First-principles data

Within r²SCAN+D3(BJ), CaSbS2Br [C2/m] is found to have a cell volume per atom of 26.5 Å³/atom.
NiAs-type PtSn [P63/mmc] (+1.6% biaxial strain in the (11-20) plane) was studied in PET-OMAD-S (machine-learned potential), where its cell volume per atom equals 20.2 Å³/atom. In experiments on unstrained PtSn (P63/mmc), the volume is 19.91 Å³/atom (diffraction).
Mn2GaGe [I4mm] was studied in HSE06, where its cell volume per atom equals 17.2 Å³/atom.
In2CO [I-42d] was studied in SevenNet-0 (machine-learned potential), where its cell volume per atom equals 16.6 Å³/atom.
NaScCu2Cl6 [R-3] was studied in AM05, where its cell volume per atom equals 22.5 Å³/atom.
Within r²SCAN, ZrPd2P2 [P-3m1] is found to have a cell volume per atom of 16.6 Å³/atom.
Within LDA, Sn2Ge3Si3 [Cm] is found to have a cell volume per atom of 23.4 Å³/atom.
Within r²SCAN, Ba4H4At3Cl [I4mm] is found to have a cell volume per atom of 30.0 Å³/atom.
Ga2Al3P5 [R3m] (pressure: 2 GPa) was studied in GFN1-xTB (tight binding), where its cell volume per atom equals 21.2 Å³/atom.
Rb2SeO2F4 [I4/mmm] was studied in SevenNet-0 (machine-learned potential), where its cell volume per atom equals 18.8 Å³/atom.
Al6N5P [P31m] ((0001) biaxial strain, ε = +2.4%) was studied in r²SCAN, where its cell volume per atom equals 12.1 Å³/atom.
Cu2GaAl3 [P-4m2] was studied in HSE06, where its cell volume per atom equals 15.9 Å³/atom.
Mo2Al2C [P63/mmc] was studied in PET-OMAD-S (machine-learned potential), where its cell volume per atom equals 14.3 Å³/atom.
Within PBEsol, BaMgAu2 [R-3m] is found to have a cell volume per atom of 26.0 Å³/atom.
SrYNO [P4/mmm] was studied in SCAN, where its cell volume per atom equals 15.8 Å³/atom.
Within LDA, CsRbNa2Ti2O6 [Amm2] is found to have a cell volume per atom of 14.5 Å³/atom.
Within TPSS, Hf2Ti2O [P-3m1] is found to have a cell volume per atom of 16.2 Å³/atom.
Within r²SCAN, TaNb5Te6 [P-62m] is found to have a cell volume per atom of 21.6 Å³/atom.
Within PBEsol0, CuRhS2 [P-3m1] is found to have a cell volume per atom of 14.7 Å³/atom.
Within PET-OMAD-S (machine-learned potential), In2NAs [P-4m2] ((001) biaxial strain, ε = -1.6%) is found to have a cell volume per atom of 21.0 Å³/atom.
Li2AlGaSe4 [I-4] was studied in HSE06, where its cell volume per atom equals 23.3 Å³/atom.
RbAuC2 [P4/mmm] was studied in HSE06, where its cell volume per atom equals 27.0 Å³/atom.
permingeatite (Cu3SbSe4) was studied in PET-OMat-S (machine-learned potential), where its cell volume per atom equals 23.3 Å³/atom. As measured, it has a volume of 22.59 Å³/atom (diffraction).
Within MACE-MPA-0 (machine-learned potential), Ba2GeO4 [I4/mmm] (+2% uniaxial strain along [001]) is found to have a cell volume per atom of 15.6 Å³/atom.